[PBEsol+SOC] Cs2FeBrF6 (space group I4/mmm), spins alternating (101) planes: largest spin moment on one atom = 4.074 μB, largest orbital moment on one atom, in size = 0.017 μB
[HSEsol] double perovskite barium manganese tungstate (space group Fm-3m, No. 225) (remark: not the ground state): largest spin moment on one atom = 4.551 μB [lab value: ordered moment = 4.5 μB (for Mn, give or take 0.1, at 2 K, by neutron diffraction, on a powder)]